First-principles data

crystal, symmetry, system, theory, remark, static dielectric constant, expt.
lithium silver indium sulfide LiAgIn2S4, I-4, on the lattice of LiAgGa2S4, r2SCAN, -, 8.3, -
cesium scandium sulfide CsScS2, P-3m1, -, PBEsol, -, 16.1, -
Sr2Cu2MgO2Se2, I4/mmm, -, r²SCAN+D3(BJ)-ATM, -, 14.4, -
NaPS2, C2/c, -, PBEsol, doubtful, 54.1, -
wurtzite ZnS, -, +2.25% shear strain between [0001] and [1-100], PBEsol+U, -, 8.3, unstrained ZnS (phase not stated): static permittivity 8.37 (single crystal)
RbNa4CuO2Se, P4/mmm, on the lattice of KNa4CuO2Se, r2SCAN, -, 7.7, -
ordered AlAs0.5Sb0.5, P-4m2, -, PBEsol, doubtful, 13.0, -
SrSbBiO6, P312, -1.5% uniaxial strain along [11-20], PBEsol, -, 10.6, -
ordered Mg0.4Cd0.2Zn0.4O, I-4m2, -, PBEsol, doubtful, 8.6, -
GeO2, Ima2, +1% uniaxial strain along [100], r2SCAN, -, 4.2, "unstrained GeO2 (P42/mnm): static permittivity 14.5 (single crystal, in the basal plane, infrared reflectance)"
FrHO, Cmc21, -, r2SCAN, -, 13.2, -
ordered SrLuCuSe1.5S1.5, Cm, +3% uniaxial strain along [010], r2SCAN, -, 15.5, -
copper aluminum sulfide CuAlS2, P6_3/mmc, "+2.4% uniaxial strain along [11-20], other dimensions held", r²SCAN+D3(BJ)-ATM, -, 9.3, unstrained CuAlS2 (I-42d): static permittivity 7
Na2CaSnSTe3, Cm, +3% biaxial strain in the (100) plane, PBEsol, doubtful, 7.8, -
ordered BaSe0.5Te0.5, P4/mmm, -, PBEsol, -, 15.5, -
calcium magnesium oxide Ca2MgO3, P-3m1, -, N12, -, 15.3, -
ordered Ga0.75Al0.25P0.25As0.75, Pmm2, -0.75% uniaxial strain along [010], r2SCAN, -, 12.1, -
SiN2, Pa-3, +2% uniaxial strain along [111], N12, -, 11.5, -
ZnGeO3, Amm2, +2.4% uniaxial strain along [010], PBEsol, -, 7.2, -
wolframite-type ScTaO4, -, -3% uniaxial strain along [010], r2SCAN, -, 22.5, -
Be2PN3, Cmc2_1, -, r2SCAN, -, 8.7, -
lanthanum yttrium oxide LaYO3, P2/m, -, PBEsol, -, 36.3, "LaYO3 (Pnma): static permittivity 29 (film, La2O3 and Y2O3 combined 1:1)"
ordered Rb2Se0.5Te0.5, R-3m, -, r2SCAN, -, 5.7, -
Bi2In2S5O, P1, -, r2SCAN, -, 39.7, -